First-principles data

| crystal | symmetry | case | functional | remark | result | expt. |
|---|---|---|---|---|---|---|
| Ti₂HfPb₃O₉ | P4mm | - | LDA | doubtful: it includes the strain energy of another functional's geometry | formation energy per atom -2.7 eV atom⁻¹ | - |
| AlIn₆PAs₆ | Cm | biaxial ε∥ = +1%, (010) plane | PBEsol | - | volume 27 Å³/atom | - |
| Be₂Li₂CS | P4mm | - | PBE | - | calculated lowest direct bandgap 2.046 eV | - |
| Cu | Fm-3m | - | LDA | - | volume 11 Å³/atom | volume = 11.49 Å³/atom (180 K, diffraction) |